DFT results

Formula; Space group; System; observed; Functional; Volume per atom [A^3/atom]
Sr4Au3Sb; #139; (001) plane strained biaxially by -1%; -; HSE12s+SOC; 29
C2Br3N; #36; pressure: 3 GPa; -; LDA; 18
Nb2MoCu; P4/mmm; -; -; r²SCAN+rVV10; 16
CsGaSe2; C2/c; -; -; r2SCAN; 35
weberite-type La3TaO7; Cmcm; -; -; r2SCAN; 15
Pt2Ag3; I4/mmm; -; -; optB88-vdW; 17
La3Ni2C6; #139; -; -; PBEsol; 15
RuGaCl6; #148; (0001) plane strained biaxially by +1.5%; -; HSE06; 21
Fe6Mn3PdNi2; P4/mmm; -; -; SevenNet-0 (machine-learned potential); 11
CClF3 (CFC-13); #36; pressure: 2 GPa; -; rVV10; 14
MgGeP2; I-42d; at 6 GPa; -; HSE06; 20
vacancy-ordered double perovskite cesium tin(IV) chloride; #225; -; volume = 30.97 Å³/atom (diffraction); AM05; 34